DFT results

compound	symmetry	system	theory	result	expt.
KPbBrF2	I4mm	-	HSE06	calculated band gap 4.53 eV	-
caesium dimolybdate	C2/c, #15	-	r²SCAN+U	calculated band gap 4.54 eV	-
melilite-type Sr₂CuSi₂O₇	-	-	r2SCAN	energy of formation -2.82 eV per atom	-
Mn3O(CN2)2	R3m	-	r2SCAN	volume 11.7 Å³ per atom	-
BeSiO₃	Ibca, #73	-	HSE06	energy of formation -2.87 eV per atom	-
CsFeTaTe4	I-4	double counting: following, kelvin: 600	PBEsol+DMFT at 600 K, paramagnetic	gap of the paramagnet by DMFT 0.9 eV; paramagnet's largest lasting local moment along one axis by DMFT 3.8 μB; largest instantaneous local moment along one axis by DMFT 3.86 μB	-
SbAs₇	P1, #1	-	AFQMC on cohesion (against r²SCAN)	correction by AFQMC to the cohesive energy 0.09 eV per atom	-
Ca₇Se₆Cl₂	Fm3̄m, #225	-	DD-r²SCANH with spin-orbit coupling	calculated band gap 3.17 eV	-
Cs₂Ag₂La₂BrCl₉	C2, #5	-	r²SCAN+rVV10	density 4.26 g/cm³; cohesive energy 3.99 eV/atom	-
RbYSe2	R-3m	-	r²SCAN+rVV10	density 4.56 g/cm³; energy above competing phases -172 meV/atom; cohesive energy 4.68 eV/atom	-
AlPO4	P63mc	-	r2SCAN	electronic permittivity by r2SCAN 1.95	AlPO4 (P3221): electronic permittivity 2.32 (in the basal plane, optical value quoted from Weber's handbook)
Na₄Ni₃Ir₅B₈	P2, #3	-	r2SCAN	volume 13.4 Å³ per atom	-
Cs₄IrSbCl₁₂	P4/mmm, #123	-	HSE06	calculated band gap 0.00 eV	-
CsFe(SO₄)₂	P3̄m1, #164	-	r²SCAN+U	volume 16.4 Å³ per atom	-
aluminium bromide	P2₁/c, #14	-	r²SCAN+D4	density 3.33 g/cm³	density 3.2 g/cm³ (given as relative density)
Y₂Cu₆Be₉Al₂	R3̄m, #166	-	PBE	shear modulus 78 GPa; Young's modulus 189 GPa	-